SnSi7Ge8 [No. 1] | r2SCAN meta-GGA | calculated largest eigenvalue gap in the neighborhood of the Fermi level: 0.645 eV | calculated occupied-unoccupied gap: 0.645 eV
HfTiO4 [No. 119], neutral V_Ti defect, 30-atom cell | GGA-PBEsol | calculated largest eigenvalue gap in the neighborhood of the Fermi level: 1.700 eV | calculated occupied-unoccupied gap: 1.194 eV; vs measured: HfTiO4 (orthorhombic, Pbcn): optical gap = 3.42 eV (nanostructure, nanocrystalline sputtered film, allowed indirect transition, optical transmission)
Mg8SiGe3 [No. 221] | r2SCAN+D3(BJ) | calculated largest eigenvalue gap in the neighborhood of the Fermi level: 0.353 eV | calculated occupied-unoccupied gap: 0.353 eV
Sn3GeO8 [Immm] | LAK | calculated largest eigenvalue gap in the neighborhood of the Fermi level: 2.015 eV | calculated occupied-unoccupied gap: 2.015 eV
CaLaAlO4 [I4mm] | HSE06@PBE | calculated largest eigenvalue gap in the neighborhood of the Fermi level: 4.945 eV | calculated occupied-unoccupied gap: 4.945 eV
GaAlN2 [No. 26], Zn_Al defect, 1 in 8 | GGA-PBE (remark: doubtful: the moment doesn't fit the electron count, so bands are partly filled on this k-mesh) | calculated largest eigenvalue gap in the neighborhood of the Fermi level: 2.543 eV | calculated occupied-unoccupied gap: 0.000 eV
GeSi2N4 [No. 74] | PBEsol0 | calculated largest eigenvalue gap in the neighborhood of the Fermi level: 3.863 eV | calculated occupied-unoccupied gap: 3.863 eV
Ga5As4Sb [Cm], neutral As-on-Ga antisite (site 5 of 5), 30-atom cell | HSE06@PBE | calculated largest eigenvalue gap in the neighborhood of the Fermi level: 1.156 eV | calculated occupied-unoccupied gap: 1.156 eV
Ge3N4 [P31c], neutral Ge vacancy (site 1 of 2), 28-atom cell | SCAN | calculated largest eigenvalue gap in the neighborhood of the Fermi level: 0.850 eV | calculated occupied-unoccupied gap: 0.000 eV
BP [No. 187] | HSEsol | calculated largest eigenvalue gap in the neighborhood of the Fermi level: 1.034 eV | calculated occupied-unoccupied gap: 1.034 eV; vs measured: BP (F-43m): band gap = 2.0 eV (300 K)
Al3GaO6 [Cm], neutral O vacancy (site 2 of 6), 30-atom cell | r2SCAN+D3(BJ)-ATM | calculated largest eigenvalue gap in the neighborhood of the Fermi level: 3.557 eV | calculated occupied-unoccupied gap: 3.557 eV; vs measured: Al3GaO6 (alloy, R-3c): band gap = 7.88 eV (film, XPS energy-loss onset)
Sn3SiO8 [No. 148], N_O defect (next to 3 Sn), 1 in 16 | revPBE+D3(BJ) | calculated largest eigenvalue gap in the neighborhood of the Fermi level: 1.012 eV | calculated occupied-unoccupied gap: 1.012 eV
LaYAl2O6 [No. 44], Hg_Al defect, 1 in 8 | GGA-PBEsol | calculated largest eigenvalue gap in the neighborhood of the Fermi level: 3.431 eV | calculated occupied-unoccupied gap: 0.110 eV
WMoSe2Te2 [No. 156], neutral Te_Se defect (site 1 of 4), 48-atom cell | PBE+rVV10L | calculated largest eigenvalue gap in the neighborhood of the Fermi level: 0.381 eV | calculated occupied-unoccupied gap: 0.381 eV
MgZnO2 [No. 8], neutral Zn_i defect, 36-atom cell | BLYP+D3 | calculated largest eigenvalue gap in the neighborhood of the Fermi level: 1.444 eV | calculated occupied-unoccupied gap: 0.649 eV; vs measured: Mg0.5Zn0.5O (alloy): band gap = 4.5 eV (film)
6H-SiC [No. 186], B_C defect (site 2 of 3), 1 in 24 | rSCAN | calculated largest eigenvalue gap in the neighborhood of the Fermi level: 1.742 eV | calculated occupied-unoccupied gap: 0.000 eV; vs measured: undoped SiC (6H, P63mc): band gap = 2.9 eV (300 K, indirect)